Calculated properties

vdW-DF-cx gives Cu<sub>2</sub>V<sub>3</sub>S<sub>6</sub>Te (P-62m, No. 189) an average volume per atom of 16 A^3/atom. PBE+U gives SrGdBi<sub>3</sub> (Pnna, No. 52) an average volume per atom of 34 A^3/atom. GGA-PBEsol gives TiNiSi4 (R-3m) (+1% uniaxial strain along [11-20]) an average volume per atom of 14 A^3/atom. rev-vdW-DF2 predicts that NbW2ReS8 (Pmm2) (ε_[001] = +1.6%, uniaxial) has an average volume per atom of 18 A^3/atom. GGA-PBE predicts that MnRhCd<sub>2</sub> (Fm-3m, No. 225) (at 4.5 GPa) has an average volume per atom of 17 A^3/atom. GGA-PBE predicts that hexagonal close-packed palladium has an average volume per atom of 15 A^3/atom. When Pd (Fm-3m) is measured, the volume is 14.71 Å³/atom (diffraction). DFT-LDA predicts that B<sub>4</sub>P<sub>2</sub>AsSb (Cm, No. 8) has an average volume per atom of 13 A^3/atom. PBE+D3(BJ) gives InAlTe<sub>3</sub> (Cm, No. 8) an average volume per atom of 29 A^3/atom. GGA-PBE gives Sc<sub>4</sub>YAlN<sub>6</sub> (C2, No. 5) an average volume per atom of 12 A^3/atom. GGA-PBEsol predicts that In5PAs4 (I-4m2) (-1.5% uniaxial strain along [110]) has an average volume per atom of 28 A^3/atom. PET-OMat-S (machine-learned potential) gives GeInSbSe<sub>4</sub> (I-4m2, No. 119) an average volume per atom of 26 A^3/atom. PET-OMAD-S (machine-learned potential) gives KLuAg8Sb4 (C2/m) (at 6 GPa) an average volume per atom of 20 A^3/atom. r²SCAN gives platinum monosilicide (P6<sub>3</sub>mc, No. 186) an average volume per atom of 19 A^3/atom. Experiment gives PtSi (Pnma) a volume of 14.79 Å³/atom (diffraction). GGA-PBEsol gives RuCo<sub>2</sub>Ni<sub>2</sub>Si<sub>10</sub> (I4mm, No. 107) (at 12 GPa) an average volume per atom of 12 A^3/atom. PET-MAD-S 1.6 (machine-learned potential) gives MgIrAs<sub>2</sub> (R3m, No. 160) (at 1.5 GPa) an average volume per atom of 23 A^3/atom. rev-vdW-DF2 gives Sn<sub>3</sub>S<sub>2</sub>Se (C2/m, No. 12) (+2% uniaxial strain along [001]) an average volume per atom of 25 A^3/atom. r²SCAN predicts that cubic perovskite lanthanum aluminium oxide (-1% biaxial strain in the (111) plane) has an average volume per atom of 11 A^3/atom. Experimentally, unstrained LaAlO3 (Pm-3m) has a volume of 11.11 Å³/atom (diffraction). DFT-LDA gives tungstia (P-42<sub>1</sub>m, No. 113) an average volume per atom of 14 A^3/atom. In the lab, WO3 (P21/c) shows a volume of 13.22 Å³/atom (diffraction). GGA-PBE gives β-beryllium monoxide (+2% biaxial strain in the (001) plane) an average volume per atom of 8 A^3/atom. Experimentally, unstrained BeO (P42/mnm) has a volume of 6.97 Å³/atom (diffraction). vdW-DF-cx gives PtNiGe<sub>2</sub> (P2<sub>1</sub>/m, No. 11) an average volume per atom of 15 A^3/atom. rigid-ion Morse (force field) gives Sr2ZrTiO6 (Pmm2) (remark: doubtful) an average volume per atom of 13 A^3/atom. PET-OMat-S (machine-learned potential) gives TaMo<sub>2</sub>CN<sub>2</sub> (Cm, No. 8) (-0.8% biaxial strain in the (100) plane) an average volume per atom of 10 A^3/atom. Tersoff (force field) gives β-quartz silicon(IV) oxide (+1% uniaxial strain along [0001]) an average volume per atom of 14 A^3/atom. Experimentally, unstrained SiO2 (P6222) has a volume of 13.23 Å³/atom (diffraction). r²SCAN predicts that rock-salt LaS (Fm-3m) has an average volume per atom of 25 A^3/atom. As measured, it has a volume of 25.08 Å³/atom (diffraction).